{"formula": "ZrTiN2 (10-14)", "sg": "#166", "xc": "r²SCAN", "surface energy [J/m2]": 1.50}
{"formula": "CuV2O6", "sg": "#2", "xc": "r2SCAN+U", "wavenumber of the strongest IR band [cm⁻¹]": 505, "band strength A of the most intense infrared absorption [km/mol per formula unit]": 3488, "total IR intensity per unit volume [km/mol per Å³]": 93.22, "ratio of strongest-line to total infrared intensity (I_max/I_tot) [%]": 34, "highest zone-centre vibrational wavenumber excluding the longitudinal-optical (LO) shift [cm⁻¹]": 972}
{"formula": "MgGaAlTe4", "sg": "#82", "xc": "HSE06", "net magnetization [μB per atom]": 0.00}
{"formula": "CsAsTeO6", "sg": "P312", "xc": "r²SCAN", "computed Eg^dir [eV]": 3.95}
{"formula": "Cs2PtC2", "sg": "#164", "xc": "r²SCAN", "r2SCAN phonon thermal conductivity in the a direction at 300 K from Boltzmann transport theory [W/m-K]": 1.12, "b-axis lattice thermal conductivity at 300 K from the Boltzmann transport equation with r2SCAN [W/m-K]": 1.12, "phonon thermal conductivity along the c axis at 300 K from r2SCAN Boltzmann transport calculations [W/m-K]": 15.45, "phonon mean-free-path at a normalised accumulated thermal conductivity of 0.5 at 300 K (Peierls–Boltzmann equation, r²SCAN) [nm]": 18.3, "average lattice thermal conductivity κL at 300 K without isotope scattering (Boltzmann transport equation, r2SCAN) [W/m-K]": 5.93, "four-phonon scattering fraction for heat-carrying modes at 300 K from the Boltzmann transport equation with r2SCAN [%]": 19.9}
{"formula": "SiC4N4H10", "sg": "#4", "xc": "r²SCAN", "cell volume per atom [Å^3/atom]": 10.9, "experiment": "volume 10.52 Å³/atom (133 K, diffraction)"}
{"formula": "Ta3O8", "sg": "#51", "xc": "r2SCANh", "theoretical density [g/cm³]": 7.59, "E_compound − E_competing phases [meV per atom]": 118}
{"formula": "Sr4GaSi3", "sg": "#25", "xc": "r2SCAN+rVV10", "cell volume per atom [Å^3/atom]": 28.2}
{"formula": "orthorhombic PrScO3", "xc": "HSE06", "cell volume per atom [Å^3/atom]": 13.1, "experiment": "volume 13.01 Å³/atom (298 K, diffraction)"}
{"formula": "Li2SnSe3", "sg": "#9", "xc": "r²SCAN", "clamped-ion permittivity ε∞ computed with the r2SCAN functional": 5.25}
{"formula": "beta-Zr2N2S", "xc": "vdW-DF3-opt2", "theoretical density [g/cm³]": 5.58, "E_compound − E_competing phases [meV per atom]": -175}
{"formula": "Pt3Au2", "sg": "R-3m", "xc": "r²SCAN", "formation energy from the elements [eV atom⁻¹]": 0.03}
{"formula": "Ca2GeV2O8", "sg": "#12", "xc": "Meep, on r2SCAN+U with the gap of HSE06", "wire grid polarizer contrast ratio at 365 nm [dB]": 2.3, "optical transmission through the wire-grid polarizer (WGP) at 365 nm [%]": 88}
{"formula": "Sr4Nb2O9", "sg": "P63/m", "xc": "HSE06, of the electrons alone, at long wavelengths", "birefringence Δn": 0.107, "optical index n": 1.839}
{"formula": "La3AgSnSe7", "sg": "#173", "xc": "r2SCAN's bands fitted to HSE06's (with spin-orbit coupling)", "electronic band gap used (HSE06 hybrid functional, spin-orbit effects included) [eV]": 2.11}
{"formula": "Ca2RuGe2", "sg": "#12", "xc": "r²SCAN", "smallest principal value of the phonon-limited resistivity tensor at 300 K [μΩ-cm]": 40.61}